DFT results

[rVV10] Se (C2/m), 4 GPa: volume = 24.4 Å³/atom [measured: Se (P21/c) at ambient pressure: volume = 30.13 Å³/atom (diffraction)]
[MACE-MPA-0 (machine-learned potential)] NbCoAg (P63/mmc): K0 = 171 GPa
[PBE0+SOC] Al2GeS (I-42d), (110) biaxial strain, ε = -1% (remark: without LO-TO splitting): highest phonon wavenumber at q = 0 (without LO–TO splitting) = 408 1/cm
[HSE] L12 Fe3Ga (Pm-3m): magnetic moment = 2.02 Bohr magnetons per atom
[GGA-PBEsol] La-Sn compound LaSn2 (Fd-3m): density of states N(E) averaged over approximately EF ± 0.2 eV = 0.801 states/eV per atom, orientationally averaged unscreened plasma frequency = 4.740 eV, bulk resistivity × MFP, directional mean = 13.51 10⁻¹⁶ Ω m²
[GGA-PBEsol] Ba2SrPbPt2O6 (Cm): vL (polycrystal) = 4.271 km/s, speed of sound (shear waves, polycrystal) = 2.235 km/s, Debye temperature (elastic) = 294.0 K
[GGA-PBEsol] Na-Li-Bi compound Na2LiBi (P63/mmc): heat of formation = -0.44 eV/atom
[OFR2] LaPtGe2Al (I4mm): density of states N(E) averaged over approximately EF ± 0.2 eV = 0.379 states/eV per atom
[GGA-PBEsol] strontium zinc oxide Sr4ZnO5 (I4): lowest optical phonon frequency at Γ (imaginary shown as negative) = -88.27 1/cm
[HSE] Tl2SBr2Cl4 (I4/mmm): computed electronic band gap = 2.50 eV
[HSE06+BSE] wolframite-type TaGaO4, +1% axial strain along [100] at fixed cross-section: refractive index at λ = 589 nm from the Bethe–Salpeter equation = 2.266
[r²SCAN] tantalum tungsten indium carbide TaWInC (P-6m2): D_calc = 13.50 g/cm³, mean nearest-neighbour distance = 2.351 Å, unit-cell edge length a = 3.150 Å, unit cell dimension c = 14.08 Å, average nearest-neighbor distance at the 3-coordinate W site = 2.116 Å